First-principles data

| Crystal | Symmetry | measured | Theory | Volume [Å3/atom] |
|---|---|---|---|---|
| orthorhombic carbon ditelluride | Cmce | - | HSE06+D3 | 30.4 |
| triclinic LiCu<sub>4</sub>B<sub>9</sub>C<sub>12</sub>N<sub>9</sub>I<sub>5</sub> | P1 | - | r2SCAN+rVV10 | 14.0 |
| orthorhombic CoNi<sub>2</sub>Si<sub>6</sub> | Cmcm | - | DFT-PBEsol | 12.7 |
| ramsdellite TiO2 | Pnma | volume 11.43 Å³/atom (diffraction) | DFT-r2SCAN | 11.3 |
| orthorhombic K<sub>2</sub>NaInBi<sub>2</sub> | Ibam | - | r2SCAN+rVV10 | 35.5 |
| Bi2SeS2 | R-3m | - | DFT-r2SCAN | 28.4 |
| monoclinic CaYCrTcO<sub>6</sub> | P2<sub>1</sub> | - | r2SCAN+U | 11.3 |
| infinite-layer CaCuO<sub>2</sub> | - | - | r2SCAN+U | 11.7 |
| GeSi | P3112 | - | r2SCAN+rVV10 | 22.9 |
| RbKTe2 | Pbam | - | r2SCAN+rVV10 | 37.0 |
| cubic WRu<sub>2</sub>Zn | Fm-3m | - | DFT-HSE06 | 13.9 |
| orthorhombic YScTe<sub>6</sub> | Amm2 | - | DFT-PBEsol | 28.2 |
| tetragonal CuAl<sub>3</sub>As<sub>2</sub>Te<sub>2</sub> | P-4m2 | - | DFT-r2SCAN | 25.0 |
| coesite (SiO2) | C2/c | volume 11.38 Å³/atom (diffraction) | DFT-PBEsol | 11.6 |
| tetragonal ZnGa<sub>2</sub>HfN<sub>4</sub> | I-42m | - | DFT-HSE06 | 12.4 |
| orthorhombic ScWB<sub>4</sub> | Pbam | - | DFT-r2SCAN | 9.9 |